First-principles data

rev-vdW-DF2 run on BaMn2Sb2 in I4/mmm finished: longitudinal sound velocity = 3.34 km s⁻¹, shear sound velocity = 1.83 km s⁻¹, Debye characteristic temperature = 203 K [experiment: Debye temperature = 207 K (tetragonal ThCr2Si2-type, calorimetric, PPMS calorimetry)]
revPBE+D3 run on rock-salt europium sulphide finished: longitudinal sound velocity = 4.19 km s⁻¹, shear sound velocity = 2.58 km s⁻¹, Debye characteristic temperature = 285 K [experiment: Debye temperature = 276 K (NaCl type, from elastic constants)]
revPBE run on AuBe5-type ZrNi5 in F-43m, no. 216 finished: longitudinal sound velocity = 5.83 km s⁻¹, shear sound velocity = 3.16 km s⁻¹, Debye characteristic temperature = 449 K [experiment: Debye temperature = 485 K (AuBe5 type)]
rVV10 run on orthorhombic diantimony trisulfide finished: longitudinal sound velocity = 3.37 km s⁻¹, shear sound velocity = 1.80 km s⁻¹, Debye characteristic temperature = 196 K [experiment: Debye temperature = 310 K (orthorhombic)]
optB86b-vdW run on Mn3Sn intermetallic in P6_3/mmc, no. 194 finished: longitudinal sound velocity = 4.83 km s⁻¹, shear sound velocity = 2.56 km s⁻¹, Debye characteristic temperature = 349 K
BEEF-vdW run on tetragonal trizinc diphosphide finished: longitudinal sound velocity = 4.69 km s⁻¹, shear sound velocity = 2.68 km s⁻¹, Debye characteristic temperature = 329 K [experiment: longitudinal speed of sound = 5290 m/s (polycrystal, ultrasonic), transverse speed of sound = 2501 m/s (polycrystal, ultrasonic), Debye temperature = 284 K (300 K)]
optB86b-vdW run on half-Heusler titanium nickel stannide finished: longitudinal sound velocity = 5.58 km s⁻¹, shear sound velocity = 3.12 km s⁻¹, Debye characteristic temperature = 400 K [experiment: Debye temperature = 417 K (calorimetric, low-temperature specific heat)]
r2SCAN+D3 run on orthorhombic diantimony triselenide in Pnma, no. 62 finished: longitudinal sound velocity = 2.78 km s⁻¹, shear sound velocity = 1.56 km s⁻¹, Debye characteristic temperature = 165 K [experiment: Debye temperature = 240 K (orthorhombic)]
RPBE run on rock-salt muriate of potash finished: longitudinal sound velocity = 3.66 km s⁻¹, shear sound velocity = 2.12 km s⁻¹, Debye characteristic temperature = 212 K [experiment: longitudinal speed of sound = 3.88 km/s (sylvite), transverse speed of sound = 2.19 km/s (isotropic average), Debye temperature = 227 K (from elastic constants at ordinary temperatures)]
LAK run on rock-salt zirconium(IV) carbide in Fm-3m, no. 225 finished: longitudinal sound velocity = 8.38 km s⁻¹, shear sound velocity = 5.15 km s⁻¹, Debye characteristic temperature = 713 K [experiment: longitudinal speed of sound = 8.24 km/s (298 K), Debye temperature = 700 K (from elastic constants, per gram-atom of alloy)]
r2SCAN+rVV10 run on AlB2-type chromium diboride in P6/mmm, no. 191 finished: longitudinal sound velocity = 9.78 km s⁻¹, shear sound velocity = 6.20 km s⁻¹, Debye characteristic temperature = 1014 K [experiment: Debye temperature = 570 K (calorimetric, low temperature, acoustic modes only convention, low-temperature heat capacity)]
vdW-DF3-opt2 run on LaV2Al20 in Fd-3m finished: longitudinal sound velocity = 7.11 km s⁻¹, shear sound velocity = 4.23 km s⁻¹, Debye characteristic temperature = 545 K [experiment: Debye temperature = 430 K (CeCr2Al20-type cubic, powder, calorimetric, heat capacity)]
r2SCAN+rVV10 run on hcp scandium in P6_3/mmc, no. 194 finished: longitudinal sound velocity = 5.99 km s⁻¹, shear sound velocity = 3.54 km s⁻¹, Debye characteristic temperature = 399 K [experiment: longitudinal speed of sound = 5.57 km/s, transverse speed of sound = 3.07 km/s (polycrystal, transducer transit time), Debye temperature = 345.3 K]
revPBE run on B2 PdIn finished: longitudinal sound velocity = 3.68 km s⁻¹, shear sound velocity = 1.62 km s⁻¹, Debye characteristic temperature = 203 K
revPBE run on Er3Al5O12 in Ia-3d finished: longitudinal sound velocity = 6.96 km s⁻¹, shear sound velocity = 4.05 km s⁻¹, Debye characteristic temperature = 599 K [experiment: Debye temperature = 630 K]
r²SCAN run on Mn2SiO4 (dimanganese silicate) in Pnma, no. 62 finished: longitudinal sound velocity = 6.88 km s⁻¹, shear sound velocity = 3.50 km s⁻¹, Debye characteristic temperature = 514 K [experiment: longitudinal speed of sound = 6.988 km/s (olivine, single crystal, 298 K, Hill average of single-crystal constants, resonance), transverse speed of sound = 3.634 km/s (300 K, isotropic average, from elastic constants), Debye temperature = 535 K (300 K, from elastic constants)]
vdW-DF-cx run on rock-salt VN in Fm-3m finished: longitudinal sound velocity = 9.44 km s⁻¹, shear sound velocity = 5.15 km s⁻¹, Debye characteristic temperature = 829 K [experiment: Debye temperature = 527 K (NaCl type, 298 K, diffraction, X-ray Debye-Waller factors)]
GGA-PBEsol run on Ba6Ge25 clathrate finished: longitudinal sound velocity = 3.71 km s⁻¹, shear sound velocity = 2.13 km s⁻¹, Debye characteristic temperature = 243 K [experiment: Debye temperature = 310 K (type-IX clathrate, calorimetric, heat capacity)]
MS2 run on MgO (magnesium monoxide) in Fm-3m, no. 225 finished: longitudinal sound velocity = 9.76 km s⁻¹, shear sound velocity = 6.07 km s⁻¹, Debye characteristic temperature = 947 K [experiment: longitudinal speed of sound = 9.67 km/s (rock salt, 300 K, Hill average of single-crystal constants, ultrasonic pulse), transverse speed of sound = 6.05 km/s (Voigt-Reuss-Hill average of measured elastic constants), Debye temperature = 950 K (from elastic constants, approximate value)]
r²SCAN run on CsOs2O6 in Fd-3m finished: longitudinal sound velocity = 5.81 km s⁻¹, shear sound velocity = 3.38 km s⁻¹, Debye characteristic temperature = 457 K [experiment: Debye temperature = 232 K (β-pyrochlore)]
rev-vdW-DF2 run on yttrium gold germanide YAuGe in P6_3mc, no. 186 finished: longitudinal sound velocity = 4.05 km s⁻¹, shear sound velocity = 2.15 km s⁻¹, Debye characteristic temperature = 259 K [experiment: Debye temperature = 289 K (calorimetric, T^3 term of the low-temperature specific heat)]
vdW-DF-cx run on ThCr2Si2-type BaPd2As2 finished: longitudinal sound velocity = 4.03 km s⁻¹, shear sound velocity = 2.14 km s⁻¹, Debye characteristic temperature = 258 K [experiment: BaPd2As2 (ThCr2Si2-type tetragonal, I4/mmm): Debye temperature = 144 K (single crystal, calorimetric, specific heat)]
DFT-LDA run on B2 caesium bromide finished: longitudinal sound velocity = 2.74 km s⁻¹, shear sound velocity = 1.57 km s⁻¹, Debye characteristic temperature = 158 K [experiment: longitudinal speed of sound = 2.478 km/s (CsCl type, single crystal, 298 K, Hill average of single-crystal constants, ultrasonic pulse), transverse speed of sound = 1.413 km/s (CsCl type, single crystal, 286 K, Hill average of single-crystal constants, ultrasonic pulse), Debye temperature = 125 K]
LAK run on CsCl-type GdRh finished: longitudinal sound velocity = 3.86 km s⁻¹, shear sound velocity = 2.12 km s⁻¹, Debye characteristic temperature = 250 K [experiment: Debye temperature = 198 K (CsCl type, polycrystal, calorimetric, heat pulse calorimetry)]
BLYP run on α-hafnium metal finished: longitudinal sound velocity = 3.62 km s⁻¹, shear sound velocity = 1.95 km s⁻¹, Debye characteristic temperature = 228 K [experiment: longitudinal speed of sound = 3671 m/s, or 3.671 km/s (hcp, 293 K), transverse speed of sound = 2000 m/s (hcp), Debye temperature = 252 K (hex)]
revTPSS run on TiFe intermetallic in Pm-3m, no. 221 finished: longitudinal sound velocity = 7.30 km s⁻¹, shear sound velocity = 4.11 km s⁻¹, Debye characteristic temperature = 582 K [experiment: Debye temperature = 529 K (CsCl type, Mossbauer lattice temperature from 78-295 K slope, bare Fe atom mass assumed, 57Fe Mossbauer recoil-free fraction)]
OFR2 run on rhombohedral trinickel disulphide finished: longitudinal sound velocity = 6.03 km s⁻¹, shear sound velocity = 3.17 km s⁻¹, Debye characteristic temperature = 447 K
revPBE+D3 run on cubic barium metastannate finished: longitudinal sound velocity = 6.09 km s⁻¹, shear sound velocity = 3.62 km s⁻¹, Debye characteristic temperature = 492 K [experiment: longitudinal speed of sound = 6150 m/s, or 6.15 km/s (cubic, single crystal, 298 K), transverse speed of sound = 3.333 km/s (cubic perovskite), Debye temperature = 497 K (cubic, single crystal, calorimetric, undoped, flux-grown, specific heat)]
AM05 run on Heusler Pd2HfAl in Fm-3m finished: longitudinal sound velocity = 4.36 km s⁻¹, shear sound velocity = 1.52 km s⁻¹, Debye characteristic temperature = 204 K [experiment: Debye temperature = 177 K (cubic Heusler, calorimetric, heat capacity)]
vdW-DF-cx run on scheelite calcium wolframate finished: longitudinal sound velocity = 4.51 km s⁻¹, shear sound velocity = 2.34 km s⁻¹, Debye characteristic temperature = 329 K [experiment: longitudinal speed of sound = 4.553 km/s (tetragonal, 295 K, Hill average of measured adiabatic single-crystal elastic constants), transverse speed of sound = 2.472 km/s (tetragonal, 293 K, Hill average of measured adiabatic single-crystal elastic constants), Debye temperature = 349.5 K (tetragonal, 293 K, from elastic constants, Hill average of measured adiabatic single-crystal elastic constants)]
revPBE+D3 run on Nb3Au in Pm-3n finished: longitudinal sound velocity = 5.15 km s⁻¹, shear sound velocity = 2.55 km s⁻¹, Debye characteristic temperature = 323 K [experiment: Debye temperature = 280 K (A15, calorimetric)]
optB88-vdW run on hcp elemental cadmium in P6_3/mmc, no. 194 finished: longitudinal sound velocity = 2.69 km s⁻¹, shear sound velocity = 1.24 km s⁻¹, Debye characteristic temperature = 144 K [experiment: longitudinal speed of sound = 2.78 km/s (plate (bulk) velocity), transverse speed of sound = 1.5 km/s (293 K, isotropic solid), Debye temperature = 210 K (calorimetric, limit T to 0 K)]